Calculated properties

Task: estimate the PBEsol+DMFT result for cubic intermetallic MnFeAl2(110) (space group Fm-3m) (t_film = 8.2 Å).
Answer: largest local d moment surviving at long times in the paramagnet 2.951 Bohr magnetons and largest instantaneous d-electron local moment 3.212 Bohr magnetons

Q: What does DFT (LDA) give for orthorhombic intermetallic AgSn2Bi(001) (space group Cmcm) (t_film = 4.3 Å)?
A: The workfunction is 4.7 eV.

Q: What does PET-OMAD-S (machine-learned potential) give for the (10-10) surface of ZrTi5 (space group P-62m) (8.9 Å film)?
A: The surface energy γ is 2.1 J/m2.

Q: What does DFT-r2SCAN give for Sc-site Zr (Zr_Sc) (8-fold site) in orthorhombic Sc3NiC4 (scandium nickel carbide) (space group Immm) (1 in every 12 substituted)?
A: The density of electronic states g(E) within roughly 0.4 eV on either side of the Fermi level is 0.282 states/eV per atom.

Q: What does DFT-r2SCAN give for monoclinic ScLu3H4O4Se4 (space group Cm) (remark: doubtful)?
A: The mh* (harmonic average over directions) is 0.740 m₀.

Task: estimate the DFT-HSE06 result for the (10-10) facet of hexagonal WB4 (tungsten boride) (space group P6_3/mmc) (t_film = 10.2 Å).
Answer: calculated band gap Eg 0.0 eV

Q: What does HSE03 give for the (10-10) surface of HfCu2Al (space group P63/mmc) (10.8 Å film)?
A: The calculated band gap Eg is 0.0 eV.

Task: estimate the DFT-PBEsol result for tetragonal intermetallic Au2Cu2SnBi (space group I4mm).
Answer: formation energy from the elements 0.0 eV per atom

Task: estimate the TPSS result for Sn substituting for S in PtS (space group P42/mmc) (1 in 16) (remark: doubtful: the moment doesn't fit the electron count, so bands are partly filled on this k-mesh).
Answer: net μ_spin per cell 1.511 Bohr magnetons and max. atomic spin moment ms 0.192 Bohr magnetons

When CaC6 (R-3m) is measured, a = 4.33, c = 13.593 Å (powder X-ray diffraction).
Q: What does DFT-r2SCAN give for rhombohedral CaC6 (calcium carbide) (space group R-3m)?
A: The cell parameter a is 4.329 Å, the lattice parameter c is 13.38 Å, the volumetric mass density is 2.573 g/cm³, the mean nearest-neighbour (NN) spacing is 1.616 Å and the shortest interatomic distance is 1.443 Å.

Task: estimate the DFT-r2SCAN result for the (110) surface of Hf2MnIr (space group P4/mmm) (11.2 Å film).
Answer: density of electronic states g(E) within roughly 0.2 eV on either side of the Fermi level 0.374 states/eV per atom, spin polarization ratio near the Fermi energy -22.44 % and max. atomic spin moment ms 3.858 Bohr magnetons

Task: estimate the HISS result for orthorhombic ordered Mg0.5Zn0.5S(010) (space group Pnma) (t_film = 9.1 Å).
Answer: ionization potential (IP) 6.9 eV

Task: estimate the PET-OMat-S (machine-learned potential) result for tetragonal intermetallic Sc2RuNi (space group P4/mmm).
Answer: Hill shear modulus 51.87 GPa, polycrystalline Young's modulus (Hill) 135.7 GPa, second-order elastic constant C11 210.7 GPa, second-order elastic constant C12 74.01 GPa, second-order elastic constant C13 75.16 GPa and second-order elastic constant C33 193.5 GPa

Task: estimate the DFT-r2SCAN result for Sn-site Ga (Ga_Sn) (site 1 of 3) in orthorhombic intermetallic PdSn5 (space group Fmmm) (1 in every 20 substituted).
Answer: substitutional energy 0.0 eV

Task: estimate the HSE06+D3(BJ) result for a sheet of LaI3 (space group Cmcm) (1 layer).
Answer: ionization potential (IP) 6.6 eV

Q: What does DFT-PBEsol give for monoclinic ordered ZrNbFe2As1.5P0.5 (space group Pm)?
A: The formation energy from the elements is -0.8 eV per atom.

Task: estimate the DFT-PBEsol result for hexagonal intermetallic SrNi2Zn3 (space group P6/mmm).
Answer: bulk modulus B0 92 GPa

Task: estimate the SOGGA result for In-site Cd (Cd_In) (site 1 of 2) in tetragonal intermetallic CrAu12In3 (space group P4/mmm) (1 in every 6 substituted) (remark: doubtful: it includes the strain energy of another functional's geometry).
Answer: substitutional energy 0.0 eV

Task: estimate the PET-MAD-S 1.6 (machine-learned potential) result for orthorhombic ordered InTe0.5S0.5 (space group Ima2).
Answer: volume per atom 30 Å3/atom

Q: What does DFT (LDA) give for a neutral vacant S site (Va_S) (next to 1 Ni and 2 Ta) in a sheet of NiTa2S6 (nickel tantalum sulfide) (27 atoms/cell)?
A: The workfunction is 5.8 eV.

Q: What does SevenNet-0 (machine-learned potential) give for orthorhombic ordered Ba0.25Sr0.75O2 (space group Pmm2)?
A: The formation energy from the elements is -1.9 eV per atom.

Task: estimate the DFT-r2SCAN result for rhombohedral intermetallic TaW6 (space group R-3).
Answer: cell parameter a 11.91 Å, lattice parameter c 2.769 Å, volumetric mass density 18.80 g/cm³, mean nearest-neighbour (NN) spacing 2.742 Å and shortest interatomic distance 2.737 Å

In experiments on undoped HfSe2 (CdI2-type layered hexagonal, P-3m1), the band gap is 1.22 eV (single crystal, 300 K, optical absorption).
Task: estimate the optB88-vdW result for Hf-site In (In_Hf) in 1T-HfSe2 (space group P-3m1) (5.56% In doping).
Answer: calculated largest gap near EF 0.572 eV and calculated energy gap between occupied and unoccupied states 0.000 eV

Task: estimate the DFT-HSE06 result for monoclinic VTi3C2N2 (space group Cm) (remark: doubtful: it includes the strain energy of another functional's geometry).
Answer: formation energy from the elements -1.3 eV per atom

Task: estimate the WC result for Pd6CuGa (space group P4/mmm).
Answer: density of electronic states g(E) within roughly 0.4 eV on either side of the Fermi level 0.912 states/eV per atom

Task: estimate the PET-OMat-S (machine-learned potential) result for tetragonal intermetallic Ni12Sn3Bi (space group P4/mmm).
Answer: formation energy from the elements -0.1 eV per atom

Q: What does MACE-MPA-0 (machine-learned potential) give for monoclinic intermetallic Fe5Rh (space group C2/m)?
A: The volume per atom is 13 Å3/atom.

Q: What does rVV10 give for Cd3Hg2SeTe4 (space group R3m) (remark: doubtful: it includes the strain energy of another functional's geometry)?
A: The formation energy from the elements is -0.3 eV per atom.

Task: estimate the HSE12 result for orthorhombic intermetallic Y4RhNi3 (space group Pmm2).
Answer: density of electronic states g(E) within roughly 0.4 eV on either side of the Fermi level 0.508 states/eV per atom

Q: What does DFT-HSE06 give for VIr3 (space group Pm-3m)?
A: The density of electronic states g(E) within roughly 0.4 eV on either side of the Fermi level is 0.361 states/eV per atom.

Task: estimate the rVV10 result for a freestanding sheet of tetragonal Ta5Te2 (tantalum telluride) (space group I4/mmm) (thickness 1 layer).
Answer: cleaving energy 0.6 J/m2

Task: estimate the DFT-PBEsol result for the (0001) facet of hexagonal In2Se (indium selenide) (space group P6_3/mmc) (t_film = 16.9 Å).
Answer: workfunction 3.6 eV